Simulation summary

We ran DFT (PBEsol) on a (010) slab of orthorhombic C$_2$SiZr [Pmc2$_1$, no. 26] (film 12.5 angstroms in thickness) (remark: doubtful) and found that its work function φ is 3.53 eV. We ran DFT (PBE) on a neutral Si-on-Sn antisite (site 2 of 3) in SnSiGe2 [Cm] (36-atom cell) and found that its calculated HOMO-LUMO gap is 0.000 eV. Experimentally, Ge3N4 (phase not stated) has a formation enthalpy of -61.9 kJ/mol, or -0.0917 eV/atom (298 K). When α-Ge$_3$N$_4$ is calculated with PBE+D3 (remark: doubtful: it includes the strain energy of another functional's geometry), the ΔH$_f$ is -0.04 eV per atom. When tetragonal AlCrMo [I4mm, no. 107] is calculated with DFT (PBE) (remark: doubtful), the a is 3.098 Å, the cell parameter along the c axis is 8.861 Å, the crystal density is 6.830 g/cm³, the mean nearest-neighbour distance is 2.570 Å and the separation of the closest pair of atoms is 2.516 Å. When neutral Cd on the Ga site in cubic ordered Cd$_{0.5}$Zn$_{0.5}$Ga$_2$O$_4$ [F$\bar{4}$3m, no. 216] (28 atoms/cell) is calculated with DFT (PBEsol) (remark: doubtful: the moment doesn't fit the electron count, so bands are partly filled on this k-mesh), the net spin magnetisation per cell is 0.858 Bohr magnetons and the maximum atom-resolved spin moment is 0.111 Bohr magnetons. When a (11$\bar{2}$0) slab of trigonal C$_2$K$_2$Pt [P$\bar{3}$m1, no. 164] (film 5.1 angstroms in thickness) is calculated with HSE06@PBE, the electron affinity (EA) is 0.62 eV. When the (100) surface of Pd2GeSi [P21] (14.8 Å film) is calculated with DFT (PBE) (remark: doubtful: it includes the strain energy of another functional's geometry), the surface formation energy is 0.63 J/m². Measurements on GeS0.5Se0.5 (alloy, Pnma) find an ionisation energy of 5.6 eV (XPS). We ran HSE06@PBE on a 2D slab of orthorhombic ordered GeS$_{0.5}$Se$_{0.5}$ [Pmc2$_1$, no. 26] (3 layers thick) (remark: doubtful) and found that its ionization potential (IP) is 4.72 eV. When a Ge atom occupying a Sb lattice site in rhombohedral ordered GaP$_{0.25}$As$_{0.5}$Sb$_{0.25}$ [R3m, no. 160] (substitution level 1/4) is calculated with DFT (PBE) (remark: doubtful: the moment doesn't fit the electron count, so bands are partly filled on this k-mesh), the net spin magnetisation per cell is 0.536 Bohr magnetons and the maximum atom-resolved spin moment is 0.041 Bohr magnetons. We ran DFT (PBEsol) on a (110) slab of monoclinic MoW$_6$ [C2/m, no. 12] (film 13.0 angstroms in thickness) and found that its mean nearest-neighbour distance is 2.645 Å, its slab thickness between the outermost nuclei is 11.96 Å and its separation of the closest pair of atoms is 2.524 Å. In experiments on OZn (zincite, P63mc), the formation enthalpy is -348.3 kJ/mol, or -1.805 eV/atom (298 K). When rock-salt OZn [Fm$\bar{3}$m, no. 225] is calculated with PBE+D3 (remark: doubtful: it includes the strain energy of another functional's geometry), the ΔH$_f$ is -1.33 eV per atom. When a neutral O vacancy defect (next to 2 Nb) in tetragonal Ba$_2$NbO$_6$Ti [P4/mmm, no. 123] (30-atom cell, chemical potentials of the pure elements) is calculated with MACE-MPA-0 (machine-learned potential), the energy of formation is 6.06 eV. We ran DFT (r2SCAN) on monoclinic AlGa$_2$Li$_3$S$_3$Se$_3$ [Cm, no. 8] and found that its volume per atom is 17.7 Å³ per atom. When a (100) slab of tetragonal BaFPZn [P4/nmm, no. 129] (film 6.3 angstroms in thickness) is calculated with RPBE, the ionization potential (IP) is 3.62 eV. We ran r²SCAN+D3(BJ) on a sheet of In2SeS [R3m] (3 layers) (remark: doubtful) and found that its ionization potential (IP) is 6.15 eV. We ran SevenNet-l3i5+D3(BJ) (machine-learned potential) on the (100) facet of LaSiGeTaO₈ [I4̄m2] (10.4 Å film) and found that its surface formation energy is 0.83 J/m².